{"formula": "Zr₁₀MnW", "sg": "P1̄, no. 2", "xc": "PBEsol", "remark": "without LO-TO splitting", "highest zone-center phonon [cm-1]": 202}
{"formula": "MgHg₅S₂Te₄", "sg": "P3m1, no. 156", "xc": "PBEsol", "remark": "without LO-TO splitting", "highest zone-center phonon [cm-1]": 270}
{"formula": "Sc2MnAgC", "sg": "P4/mmm", "xc": "r2SCAN", "remark": "not the ground state; doubtful; without LO-TO splitting", "highest zone-center phonon [cm-1]": 622}
{"formula": "MoRuCoAl₉", "sg": "R3, no. 146", "xc": "PET-OMat-S (machine-learned potential)", "remark": "without LO-TO splitting", "highest zone-center phonon [cm-1]": 420}
{"formula": "Ag7Ga", "sg": "Pmmm", "xc": "PET-OMAD-S (machine-learned potential)", "remark": "without LO-TO splitting", "highest zone-center phonon [cm-1]": 184}
{"formula": "C₃₂H₁₆O₆", "sg": "P2₁/c, no. 14", "xc": "rVV10", "remark": "without LO-TO splitting", "highest zone-center phonon [cm-1]": 3133}
{"formula": "Ge4SSe2Te", "sg": "P2/m", "xc": "SevenNet-l3i5 (machine-learned potential)", "remark": "without LO-TO splitting", "highest zone-center phonon [cm-1]": 189}
{"formula": "rock-salt thallium(I) chloride", "case": "+2% biaxial strain in the (110) plane, other dimensions held", "xc": "HSE06", "remark": "without LO-TO splitting", "highest zone-center phonon [cm-1]": 53, "lab value": "unstrained TlCl (Pm-3m): zone-centre TO phonon 63.7 cm⁻¹ (single crystal, 298 K)"}
{"formula": "PuRu", "sg": "Pm-3m", "case": "+2.4% uniaxial strain along [110]", "xc": "PET-OMat-S (machine-learned potential)", "remark": "without LO-TO splitting", "highest zone-center phonon [cm-1]": 120}
{"formula": "Cr₇Pb", "sg": "I4/mmm, no. 139", "xc": "r2SCAN", "remark": "doubtful: it relaxed to a cell whose proportions differ from the given one's by over 8%; without LO-TO splitting", "highest zone-center phonon [cm-1]": 272}
{"formula": "2H-AgGaO2", "sg": "P63/mmc", "xc": "PBEsol", "remark": "without LO-TO splitting", "highest zone-center phonon [cm-1]": 685, "lab value": "AgGaO2 (3-layer polytype, R-3m): highest zone-centre phonon 674 cm⁻¹ (powder, Raman)"}
{"formula": "MnAg₅", "sg": "Amm2, no. 38", "xc": "PET-OMat-S (machine-learned potential)", "remark": "not the ground state; without LO-TO splitting", "highest zone-center phonon [cm-1]": 169}
{"formula": "MoPd₄", "sg": "I4/m, no. 87", "xc": "MACE-MPA-0 (machine-learned potential)", "remark": "without LO-TO splitting", "highest zone-center phonon [cm-1]": 184}
{"formula": "hexalithium uranate (Li₆UO₆)", "sg": "R3̄m, no. 166", "case": "+2% biaxial strain in the (0001) plane", "xc": "PBEsol", "remark": "without LO-TO splitting", "highest zone-center phonon [cm-1]": 695}
{"formula": "CaMgLa2O5", "sg": "Immm", "xc": "PBEsol", "remark": "without LO-TO splitting", "highest zone-center phonon [cm-1]": 795}
{"formula": "Bi5SeS4", "sg": "Immm", "xc": "PBEsol", "remark": "without LO-TO splitting", "highest zone-center phonon [cm-1]": 218}
{"formula": "ScCo₂Ga", "sg": "Cmcm, no. 63", "xc": "PBEsol", "remark": "without LO-TO splitting", "highest zone-center phonon [cm-1]": 317}
{"formula": "Ba2IrRuIn4", "sg": "Amm2", "xc": "PET-OMat-S (machine-learned potential)", "remark": "without LO-TO splitting", "highest zone-center phonon [cm-1]": 159}
{"formula": "Mn₄Co₃Pd", "sg": "P4/mmm, no. 123", "xc": "PET-OMat-S (machine-learned potential)", "remark": "without LO-TO splitting", "highest zone-center phonon [cm-1]": 295}
{"formula": "B₆NP₄As", "sg": "P3m1, no. 156", "xc": "GFN1-xTB (tight binding)", "remark": "without LO-TO splitting", "highest zone-center phonon [cm-1]": 902}
{"formula": "C₁₈H₁₅IF₃NO", "sg": "P1, no. 1", "xc": "rVV10", "remark": "doubtful: the cell isn't fully relaxed; without LO-TO splitting", "highest zone-center phonon [cm-1]": 3293}
{"formula": "scandia (Sc₂O₃)", "sg": "R3m, no. 160", "xc": "PBEsol", "remark": "without LO-TO splitting", "highest zone-center phonon [cm-1]": 620, "lab value": "Sc2O3 (Ia-3): highest zone-centre phonon 669 cm⁻¹ (powder, Raman)"}
{"formula": "Ag₂PdAuSn₂", "sg": "P4/nmm, no. 129", "xc": "PBEsol", "remark": "without LO-TO splitting", "highest zone-center phonon [cm-1]": 186}
{"formula": "MgCoAl4O8", "sg": "F-43m", "xc": "PBEsol", "remark": "without LO-TO splitting", "highest zone-center phonon [cm-1]": 747}
{"formula": "Ti₅In₄", "sg": "I4/mmm, no. 139", "xc": "PET-OMat-S (machine-learned potential)", "remark": "without LO-TO splitting", "highest zone-center phonon [cm-1]": 258}
{"formula": "C2H4N2S2", "sg": "P21/c", "xc": "PET-OMat-S+D3(BJ) (machine-learned potential)", "remark": "without LO-TO splitting", "highest zone-center phonon [cm-1]": 3064}
{"formula": "Ga₂InAs₂Sb", "sg": "P3m1, no. 156", "xc": "GAM", "remark": "without LO-TO splitting", "highest zone-center phonon [cm-1]": 234}
{"formula": "VCu₈", "sg": "I4/mmm, no. 139", "xc": "PET-OMat-S (machine-learned potential)", "remark": "without LO-TO splitting", "highest zone-center phonon [cm-1]": 252}
{"formula": "HfZr4CN4", "sg": "R3m", "xc": "MACE-MPA-0 (machine-learned potential)", "remark": "without LO-TO splitting", "highest zone-center phonon [cm-1]": 528}
{"formula": "PbZnSSe", "sg": "P6₃mc, no. 186", "xc": "PBEsol", "remark": "without LO-TO splitting", "highest zone-center phonon [cm-1]": 305}
{"formula": "ordered BiOCl₀.₅Br₀.₅", "case": "two-dimensional crystal, +2% biaxial strain in its plane", "xc": "r2SCAN", "remark": "without LO-TO splitting", "highest zone-center phonon [cm-1]": 515}
{"formula": "ordered AlAs₀.₅Sb₀.₅", "sg": "R3m, no. 160", "xc": "LDA", "remark": "without LO-TO splitting", "highest zone-center phonon [cm-1]": 370}